Calculated properties

compound, symmetry, system, experimental value, theory, V/N [A^3/atom]
YNiRh2B, "P4/mmm, tetragonal", -, -, DFT-r2SCAN, 13.9
CsInF3, "Fm-3m, cubic", -, -, DFT-r2SCAN, 20.7
Ti36In18N17Se, "P-3m1, trigonal", without spin polarization, -, DFT-r2SCAN, 14.6
AuSc3O6, P-1, -, -, DFT-HSE06, 11.4
La3IrPt, "C2/m, monoclinic", -, -, DFT-r2SCAN, 31.1
NbMoSi4, "P2, monoclinic", -, -, DFT-r2SCAN, 13.9
Al2C, "P6_3/mmc, hexagonal", -, -, DFT-r2SCAN, 13.1
Ba4Ce2O7, Cmce, -, -, DFT-r2SCAN, 21.1
ScFeGe, "P-62m, hexagonal", -, -, DFT-r2SCAN, 16.4
LiGeSbSe3, "P1, triclinic", -, -, r²SCAN+rVV10, 23.3
Ba2CoO4, "Pnma, orthorhombic", -, volume 16.52 Å³/atom (diffraction), r²SCAN+U, 16.8
Mg7Hg8Si17As32, I-4, no spin, -, r²SCANh, 23.5